Crystal & Symmetry & Case & Method & Result & experimental value \\
\hline
CoNi & P4/nmm & - & HSE06 & electronic density of states near the Fermi level (within about 0.2 eV) 0.451 states/eV per atom; spin polarization near the Fermi level -59.34 %; max. atomic spin moment ms 2.078 μ_B & CoNi (alloy, Fm-3m): ordered moment 1.8 μB (for Co, neutron diffuse scattering) \\
Nb3Ta5 & P4/mmm, #123 & - & r²SCAN-L & electronic density of states near the Fermi level (within about 0.2 eV) 1.477 states/eV per atom & - \\
Os4CuV5 & P4/mmm, #123 & in the V5CuFe4 lattice & PBEsol & electronic density of states near the Fermi level (within about 0.2 eV) 1.128 states/eV per atom & - \\
Li3Pd7 & C2/m, #12 & - & OFR2 & electronic density of states near the Fermi level (within about 0.2 eV) 0.768 states/eV per atom & - \\
SrBaSi4 & P2/m, #10 & - & PBEsol & electronic density of states near the Fermi level (within about 0.2 eV) 0.276 states/eV per atom & - \\
Cu2Ag2Ni3 & C2/m, #12 & in the Pd3Ag2Cu2 lattice & PBEsol & electronic density of states near the Fermi level (within about 0.2 eV) 1.203 states/eV per atom; spin polarization near the Fermi level -39.80 %; modulus of rigidity (Hill average) 29.19 GPa; aggregate Young's modulus Y (VRH) 77.33 GPa; max. atomic spin moment ms 0.197 μ_B; Poisson's ratio (Hill) 0.324 & - \\
CuAg3Co3Rh & P-4m2, #115 & - & WC & electronic density of states near the Fermi level (within about 0.2 eV) 1.097 states/eV per atom; spin polarization near the Fermi level -68.14 %; max. atomic spin moment ms 1.760 μ_B & - \\
Ni7Pt & P-6m2, #187 & -2.4% isotropic strain within the (0001) plane & PBEsol & electronic density of states near the Fermi level (within about 0.2 eV) 1.736 states/eV per atom; spin polarization near the Fermi level -76.08 %; max. atomic spin moment ms 0.722 μ_B; strain energy per atom 18.93 meV/atom; mean in-plane normal stress in the tension-positive convention -12.53 GPa & - \\
AlTa2C & P63/mmc, #194 & at 15 GPa & r²SCAN+SOC & electronic density of states near the Fermi level (within about 0.2 eV) 0.289 states/eV per atom & - \\
Pd2CoW2Si4 & P3m1, #156 & - & PBEsol & electronic density of states near the Fermi level (within about 0.2 eV) 0.597 states/eV per atom & - \\
Hg4SiGe3 & Pmm2 & - & PBEsol & electronic density of states near the Fermi level (within about 0.2 eV) 0.502 states/eV per atom & - \\
LaLu2Co2B2O3 & I4/mmm & on the lattice of LaY2Co2B2O3 & PBEsol & electronic density of states near the Fermi level (within about 0.2 eV) 0.290 states/eV per atom & - \\
Sn2Te & Cmcm & - & LDA & electronic density of states near the Fermi level (within about 0.2 eV) 0.148 states/eV per atom & - \\
RhV & Cmmm, #65 & uniaxial strain ∥ [010]: -2.25%, transverse dimensions constant & vdW-DF3-opt2 & electronic density of states near the Fermi level (within about 0.2 eV) 0.777 states/eV per atom; average band velocity magnitude at EF 2.761 10⁵ m/s & - \\
Sc2IrRuCo4C2 & I4/mmm & - & PBEsol & electronic density of states near the Fermi level (within about 0.2 eV) 0.546 states/eV per atom; spin polarization near the Fermi level -40.67 %; max. atomic spin moment ms 0.269 μ_B & - \\
Al3NiPt2 & P-4m2, #115 & at 12 GPa & WC & electronic density of states near the Fermi level (within about 0.2 eV) 0.475 states/eV per atom & - \\